When the (110) surface of Fe3Co4 [I4/mmm] is calculated with RPBE (remark: on (110), next to Co and Fe), the RPBE activation energy for CO dissociation from the gas phase is 0.40 eV, the activation barrier E$_a$ for CO(ads) dissociation calculated with the RPBE functional is 1.67 eV, the transition-state energy E$_{TS}$ for dissociative adsorption of CO with the RPBE functional is 0.40 eV and the DFT-RPBE energy of side-by-side CO dissociation products is -1.37 eV.
When Ho8Ni16Al40C [Fmmm] (no spin) is calculated with r2SCAN, the heat of formation is -0.55 eV atom⁻¹.
We ran HSE06 on Ga$_2$GeMgN$_4$ [I$\bar{4}$2m, No. 121] and found that its magnetic moment per atom is 0.00 μB/atom.
We ran r2SCAN on beta-NbPt$_3$ and found that its cell volume per atom is 15.7 Å³/atom. In the lab, it shows a volume of 15.35 Å³/atom (diffraction).
We ran r2SCAN on the (010) Ga$_4$S$_7$Sn surface [Pc, No. 7] and found that its ionization potential is 6.07 eV.
When the (100) ordered Mg$_{0.2}$Hg$_{0.8}$S surface [I$\bar{4}$m2, No. 119] is calculated with r2SCAN+rVV10, the surface energy σ is 0.44 J m⁻².
We ran r2SCAN on Cu$_2$GeHgS$_3$Te [Cm, No. 8] and found that its K$_0$ is 67 GPa.
When the (20$\bar{1}$) ordered Sr$_{0.75}$Ca$_{0.25}$TiO$_3$ surface [C2, No. 5] is calculated with r2SCAN, the H$_2$O adsorption energy (ΔE$_{ads}$) at a cationic metal or metalloid center is -1.09 eV, the NH$_3$ adsorption energy (ΔE$_{ads}$) at a cationic metal or metalloid center is -0.93 eV and the ΔΔE_ads(H$_2$O − NH$_3$) at a metal/metalloid ion site is -0.16 eV.
When Bi$_3$Ge$_6$MoO$_{18}$ [P3, No. 143] is calculated with HSE06, the theoretical electronic band gap is 2.96 eV.
When AlBiO$_6$Te [P312, No. 149] is calculated with r2SCAN, the electronic part of the relative permittivity at the r²SCAN level is 4.43.
We ran r2SCAN on the (001) BiIn$_2$Pr surface [P4/mmm, No. 123] and found that its surface energy σ is 0.57 J m⁻².
When TiGeTe6 [C2/m] is calculated with r2SCAN+rVV10, the cell volume per atom is 29.8 Å³/atom.
We ran r2SCAN+rVV10 on Ag2HgSiTe3Se [Cm] and found that its cell volume per atom is 29.3 Å³/atom.
We ran DD-r2SCANH with spin-orbit coupling on SrTa2O6 [Pnma] and found that its smallest vertical gap relative to the band gap E$_g$, both from DD-r2SCANH is 0.00 eV.
When orthorhombic La$_2$O$_5$Ti is calculated with r2SCAN, the Wulff shape elongation is 1.303, the Wulff shape flatness is 1.25, the area fraction of the dominant facet family in the Wulff shape is 59 %, the average surface energy of the equilibrium crystal shape is 0.81 J m⁻², the nanoparticle formation energy (size 5 nm) is -3.571 eV atom⁻¹ and the sphericity of the equilibrium crystal shape is 0.87.
When the (121) ordered BeGe$_{0.5}$Si$_{0.5}$P$_2$ surface [I$\bar{4}$, No. 82] is calculated with r2SCAN+rVV10, the surface energy σ is 1.39 J m⁻².